Computed values

At the r2SCAN meta-GGA level, NbAgAu₂ (P4/mmm) (remark: metallic, and in good metals electrons carry most of the heat) shows a Wiedemann–Franz electronic thermal conductivity at 300 K of 49 W/m-K, a B/G of 3.53, a compressional wave velocity of 3.80 km s⁻¹, a transverse sound velocity of 1.72 km s⁻¹, an average sound velocity of 1.94 km s⁻¹, a θD of 223 K and a κL,min of 0.60 W/m-K. At the r2SCAN meta-GGA level, HfRh₂Zn (P4/mmm) (remark: metallic, and in good metals electrons carry most of the heat) shows a Wiedemann–Franz electronic thermal conductivity at 300 K of 58 W/m-K, a B/G of 2.37, a compressional wave velocity of 5.00 km s⁻¹, a transverse sound velocity of 2.60 km s⁻¹, an average sound velocity of 2.91 km s⁻¹, a θD of 351 K and a κL,min of 0.93 W/m-K. At the r2SCAN meta-GGA level, C15 ZrMo2 (Fd-3m) (remark: metallic, and in good metals electrons carry most of the heat) shows a Wiedemann–Franz electronic thermal conductivity at 300 K of 56 W/m-K, a B/G of 3.24, a compressional wave velocity of 5.68 km s⁻¹, a transverse sound velocity of 2.66 km s⁻¹, an average sound velocity of 2.99 km s⁻¹, a θD of 338 K and a κL,min of 0.88 W/m-K. In the lab, it shows a longitudinal speed of sound of 5.73 km/s (on a polycrystal) and a transverse speed of sound of 2.762 km/s (C15 Laves, polycrystal, sample with 5% Mo, 0.7% porosity, ultrasonic pulse-echo). According to r2SCAN meta-GGA, Zr₂CO (C2/c) (remark: metallic, and in good metals electrons carry most of the heat) has a Wiedemann–Franz electronic thermal conductivity at 300 K of 30 W/m-K, a B/G of 1.71, a compressional wave velocity of 7.39 km s⁻¹, a transverse sound velocity of 4.24 km s⁻¹, an average sound velocity of 4.71 km s⁻¹, a θD of 602 K and a κL,min of 1.6 W/m-K. At the r2SCAN meta-GGA level, AuSn2 (R-3m) (remark: metallic, and in good metals electrons carry most of the heat) shows a κe at 300 K (Wiedemann–Franz, PBEsol) of 47 W/m-K, a B/G of 5.37, a compressional wave velocity of 3.05 km s⁻¹, a transverse sound velocity of 1.18 km s⁻¹, an average sound velocity of 1.34 km s⁻¹, a θD of 136 K and a κL,min of 0.35 W/m-K. At the r2SCAN meta-GGA level, HfTi₇N₈ (Fm3̄m) (remark: metallic, and in good metals electrons carry most of the heat) shows a Wiedemann–Franz electronic thermal conductivity at 300 K of 34 W/m-K, a B/G of 1.51, a compressional wave velocity of 9.09 km s⁻¹, a transverse sound velocity of 5.39 km s⁻¹, an average sound velocity of 5.97 km s⁻¹, a θD of 831 K and a κL,min of 2.4 W/m-K. At the r2SCAN meta-GGA level, DyNiSn (Pnma) (remark: metallic, and in good metals electrons carry most of the heat) shows a Wiedemann–Franz electronic thermal conductivity at 300 K of 19 W/m-K, a B/G of 2.12, a compressional wave velocity of 4.14 km s⁻¹, a transverse sound velocity of 2.23 km s⁻¹, an average sound velocity of 2.49 km s⁻¹, a θD of 272 K and a κL,min of 0.65 W/m-K. At the r2SCAN meta-GGA level, D022 HfGa₃ (I4/mmm) (remark: metallic, and in good metals electrons carry most of the heat) shows a Wiedemann–Franz electronic thermal conductivity at 300 K of 64 W/m-K, a B/G of 1.38, a compressional wave velocity of 4.84 km s⁻¹, a transverse sound velocity of 2.94 km s⁻¹, an average sound velocity of 3.24 km s⁻¹, a θD of 377 K and a κL,min of 0.91 W/m-K.